compound; symmetry; system; theory; mean atomic volume [A^3/atom]; expt.
CuCd2Pt3; P-3m1, No. 164; -; OFR2; 16; -
KCsH2I4; I422, No. 97; at 1.5 GPa; CHGNet 0.3.0 (machine-learned potential); 35; -
NiHg; Pm-3m, No. 221; -; LDA; 14; NiHg (P4/mmm): volume 13.99 Å³/atom (diffraction)
Mo2LaSi2N; I4/mmm, No. 139; -; LDA; 16; -